According to DFT-HSE06, Pd3Pt5Se8 (P2/m) has a net spin moment of 0.00 μB per atom. At the DFT-r2SCAN level, rhombohedral sodium strontium tantalum oxide NaSrTa$_{2}$O$_{6}$ (R$\bar{3}$) shows a phonon-limited resistivity at room temperature along the most conductive direction (r2SCAN) of 18.13 μΩ·cm, a resistivity anisotropy ρ$_{max}$/ρ$_{min}$ (r2SCAN) of 1.02, a ρ$_{ph}$(77 K) from Ziman's formula with r2SCAN of 1.37 μΩ·cm, a r2SCAN relative temperature coefficient of the electron-phonon resistivity, d(ln ρ)/dT, at room temperature of 0.476 % per K, a Drude mean free time of electrons at room temperature from the r2SCAN functional of 20.3 fs and a r2SCAN plasma frequency of 3.62 eV. According to G0W0@r2SCAN (with r2SCAN's spin-orbit coupling added), Hg2GeTe4 (I-4) has a smallest direct bandgap in single-shot GW (G₀W₀) with spin–orbit effects of 0.60 eV and a calculated G0W0+SOC direct–fundamental gap difference of 0.00 eV. According to DFT-r2SCAN, triclinic cadmium zinc manganese sulfide CdZn$_{3}$Mn$_{4}$S$_{8}$ (P1) has an E$_{f}$ of -1.02 eV/atom. At the DFT-r2SCAN level, Y3PN4 (R3m) shows a volumetric mass density of 5.39 g cm⁻³, an energy above the convex hull of competing phases of 158 meV/atom and an E$_{coh}$ per atom of 5.92 eV/atom. According to r2SCAN+U, rhombohedral iron chromium vanadium oxide Fe$_{2}$CrVO$_{6}$ (R3) has a volumetric mass density of 5.13 g cm⁻³ and an energy above the convex hull of competing phases of 28 meV/atom. According to DFT-r2SCAN, monoclinic Ag$_{2}$ZnSiTe$_{4}$ (Pc) has a volumetric mass density of 5.69 g cm⁻³, an energy above the convex hull of competing phases of -7 meV/atom and an E$_{coh}$ per atom of 2.85 eV/atom. At the r2SCAN+U level, the (010) face of orthorhombic calcium lanthanum iron oxide CaLaFeO$_{4}$ (Cmc2$_{1}$) shows an E$_{surf}$ of 1.04 J/m². According to DFT-r2SCAN, monoclinic Ba$_{2}$SrAl$_{6}$Si$_{2}$O$_{16}$ (C2) has an E$_{f}$ of -3.27 eV/atom. At the DFT-r2SCAN level, CdZnBr4 (I41cd) shows a net spin moment of 0.00 μB per atom. According to r2SCANh, triclinic bismuth zirconium titanium oxide Bi$_{8}$Zr$_{3}$Ti$_{5}$O$_{28}$ (P1) has an electronic dielectric constant of 5.51, a lowest zone-center optical phonon frequency of 42 cm^-1 and a frequency of the highest optical mode at the Γ point (LO–TO splitting included) of 786 cm^-1. According to DFT-r2SCAN, cubic Ba$_{2}$SnSbO$_{6}$ (Fm$\bar{3}$m) has a B$_{0}$ of 147 GPa. At the r2SCAN, at 300 K with vibrations level, GdB2 (P6/mmm) shows a mean atomic volume at room temperature (r²SCAN, lattice vibrations included) of 12.59 A^3/atom. According to r2SCAN+U+rVV10, monoclinic vanadium oxide V$_{2}$O$_{5}$ (P2$_{1}$/m) (nonmagnetic calculation) has a volume of 12.2 A^3/atom. In experiments on V2O5 (Pmmn), the volume is 12.65 Å³/atom (diffraction). According to TASK, trigonal InGe$_{2}$S (P$\bar{3}$m1) has a calculated energy gap of 1.19 eV. According to DFT-HSE06, zinc-blende AlP (F-43m) has an E$_{f}$ of -0.74 eV/atom. Experimentally, it has a formation enthalpy of -39.3 kcal/mol, or -0.852 eV/atom (298 K). According to an independent-particle absorption spectrum (r2SCAN+rVV10, shifted to HSE06's gap), InGaTe5 (I-4) has an optical absorption edge taken at α = 1 μm⁻¹ of 1.59 eV, a static birefringence Δn (IPA) of 0.722, a polarization-dependent absorption edge shift of 0.37 eV, an index of refraction n(λ → ∞) at the independent-particle level of 3.59, a high-frequency dielectric constant ε$_{∞}$ in the independent-particle approximation of 12.91 and a photovoltaic efficiency limit for an absorber thickness of 50 nm of 17.7 %. At the DFT-r2SCAN level, oP10-FeB$_{4}$ (remark: the magnetic order is undecided) shows a net spin moment of 0.04 μB per atom. According to DFT-PBEsol, rhombohedral cesium mercury thallium germanide Cs$_{6}$HgTl$_{6}$Ge$_{6}$ (R$\bar{3}$) has a net spin moment of 0.00 μB per atom. At the SCAN level, orthorhombic GeRu$_{3}$O$_{8}$ (Pmmm) shows an E$_{f}$ of -1.35 eV/atom. At the r2SCAN+rVV10 level, the (100) face of tetragonal Zn$_{2}$SiSe$_{4}$ (I$\bar{4}$) shows an E$_{vac}$ − E$_{VBM}$ of 5.58 eV. At the rev-vdW-DF2 level, GeSb4Se4 (P-3m1) shows an E$_{f}$ of -0.19 eV/atom. At the DFT-r2SCAN level, rhombohedral tantalum zinc aluminum silicide Ta$_{2}$Zn$_{3}$Al$_{14}$Si (R$\bar{3}$m) shows an E$_{f}$ of -0.01 eV/atom. At the DFT-r2SCAN level, hexagonal scandium ruthenium silicide Sc$_{2}$Ru$_{3}$Si (P6$_{3}$/mmc) shows an E$_{f}$ of -0.62 eV/atom. At the r2SCAN, Reuss's bound at 300 K level, orthorhombic intermetallic NiZn$_{2}$ (Cmcm) shows a bulk modulus (Reuss bound) at room temperature calculated with r²SCAN of 134.9 GPa. At the r2SCAN+rVV10 level, monoclinic calcium tin telluride CaSnTe$_{2}$ (C2/m) shows a rigidity modulus of 26 GPa and a Young's modulus E of 66 GPa. At the DFT-r2SCAN level, VS3 (Pnnm) shows a largest atomic magnetic moment of 1.70 μ_B, a net magnetization of 0.00 T and an energy gain of the FM state over the most stable alternative spin configuration of -16 meV per magnetic atom. At the r2SCAN+rVV10 level, tetragonal tantalum tungsten silicide TaWSi$_{4}$ (P4/mmm) shows a B$_{0}$ of 216 GPa. According to DFT-HSE06, trigonal CaSiTeO$_{6}$ (P312) has an E$_{f}$ of -2.17 eV/atom. At the r2SCAN+rVV10 level, trigonal strontium lanthanum oxide Sr$_{2}$LaO$_{3}$ (P$\bar{3}$m1) shows a B$_{0}$ of 110 GPa. According to r2SCAN+rVV10, chalcopyrite BeSiAs$_{2}$ has a volumetric mass density of 4.13 g cm⁻³, an energy above the convex hull of competing phases of -118 meV/atom and an E$_{coh}$ per atom of 4.00 eV/atom. According to DFT-HSE06, Sr3CaB8O16 (P2) has a calculated minimum direct band gap of 7.02 eV.